ZrSiN2O (Cc), lattice parameters set to GeSiN2O values by DFT-PBEsol (remark: without LO-TO splitting) -> highest phonon wavenumber at q = 0 (without LO–TO splitting) 1223 cm^-1
NiCuAl2 (P4/mmm), -1% equibiaxial strain in (001) by MACE-MPA-0 (machine-learned potential) (remark: without LO-TO splitting) -> highest phonon wavenumber at q = 0 (without LO–TO splitting) 320 cm^-1
AuZn (Pm-3m), lattice parameters set to CuZn values by DFT-PBEsol (remark: without LO-TO splitting) -> highest phonon wavenumber at q = 0 (without LO–TO splitting) 252 cm^-1
In2Ga2SSe3 (P3m1), +1.5% equibiaxial strain in (0001) by PET-OMat-S+D3(BJ) (machine-learned potential) (remark: without LO-TO splitting) -> highest phonon wavenumber at q = 0 (without LO–TO splitting) 279 cm^-1
chalcopyrite copper gallium diselenide, +0.8% equibiaxial strain in (001) by DFT (LDA) (remark: without LO-TO splitting) -> highest phonon wavenumber at q = 0 (without LO–TO splitting) 249 cm^-1; vs experiment: unstrained CuGaSe2 (chalcopyrite, I-42d): highest zone-centre phonon = 273 cm⁻¹ (single crystal, E mode, Raman)
HfZrCN (P4/mmm) by DFT-PBEsol (remark: without LO-TO splitting) -> highest phonon wavenumber at q = 0 (without LO–TO splitting) 552 cm^-1
half-Heusler TiNiSi by DFT-PBE (remark: without LO-TO splitting) -> highest phonon wavenumber at q = 0 (without LO–TO splitting) 330 cm^-1
CsKF2 (P4/mmm) by PET-MAD-S 1.6 (machine-learned potential) (remark: without LO-TO splitting) -> highest phonon wavenumber at q = 0 (without LO–TO splitting) 214 cm^-1
YHf2Zr (Pmm2) by DFT-PBEsol (remark: without LO-TO splitting) -> highest phonon wavenumber at q = 0 (without LO–TO splitting) 175 cm^-1
Cs2TlGaBr3F3 (R3m) by PET-MAD-S 1.6 (machine-learned potential) (remark: without LO-TO splitting) -> highest phonon wavenumber at q = 0 (without LO–TO splitting) 272 cm^-1
Al2PAs (Cm) by GFN1-xTB (tight binding) (remark: without LO-TO splitting) -> highest phonon wavenumber at q = 0 (without LO–TO splitting) 403 cm^-1
Al3As2Sb (Imm2), +0.8% [100] uniaxial strain by DFT-PBEsol (remark: without LO-TO splitting) -> highest phonon wavenumber at q = 0 (without LO–TO splitting) 349 cm^-1
TaNb6C7 (P-6m2) by PET-MAD-S 1.6 (machine-learned potential) (remark: without LO-TO splitting) -> highest phonon wavenumber at q = 0 (without LO–TO splitting) 598 cm^-1
BaFe2HfO6 (P4/mmm) by MACE-MPA-0 (machine-learned potential) (remark: without LO-TO splitting) -> highest phonon wavenumber at q = 0 (without LO–TO splitting) 640 cm^-1
K3TiF7 (P4/mbm) by DFT-PBE (remark: without LO-TO splitting) -> highest phonon wavenumber at q = 0 (without LO–TO splitting) 614 cm^-1
PbFe2ZrO6 (R3) by SevenNet-l3i5 (machine-learned potential) (remark: without LO-TO splitting) -> highest phonon wavenumber at q = 0 (without LO–TO splitting) 628 cm^-1
AgCuGeTe3 (Cm) by SevenNet-l3i5 (machine-learned potential) (remark: without LO-TO splitting) -> highest phonon wavenumber at q = 0 (without LO–TO splitting) 208 cm^-1
H2CdO2, isolated sheet, both in-plane lattice constants changed by -2% by PET-OMat-S (machine-learned potential) (remark: without LO-TO splitting) -> highest phonon wavenumber at q = 0 (without LO–TO splitting) 3798 cm^-1
Tl5GaBi6 (I4/mmm) by PET-OMAD-S (machine-learned potential) (remark: without LO-TO splitting) -> highest phonon wavenumber at q = 0 (without LO–TO splitting) 86 cm^-1
cubic chromium nitride by MACE-MPA-0 (machine-learned potential) (remark: not the ground state; without LO-TO splitting) -> highest phonon wavenumber at q = 0 (without LO–TO splitting) 223 cm^-1; vs experiment: CrN (Fm-3m): highest zone-centre phonon = 403 cm⁻¹ (film, 300 K, far-infrared ellipsometry)
LaY (P-6m2), at 2 GPa by PET-MAD-S 1.6 (machine-learned potential) (remark: without LO-TO splitting) -> highest phonon wavenumber at q = 0 (without LO–TO splitting) 106 cm^-1
TiWIr3Ni3 (Pmm2) by PET-OMat-S (machine-learned potential) (remark: without LO-TO splitting) -> highest phonon wavenumber at q = 0 (without LO–TO splitting) 242 cm^-1
Y3ScAu4 (Im-3m) by PET-OMat-S (machine-learned potential) (remark: without LO-TO splitting) -> highest phonon wavenumber at q = 0 (without LO–TO splitting) 158 cm^-1
ScSbSe2Te, isolated sheet, both in-plane lattice constants changed by +2% by WC (remark: without LO-TO splitting) -> highest phonon wavenumber at q = 0 (without LO–TO splitting) 244 cm^-1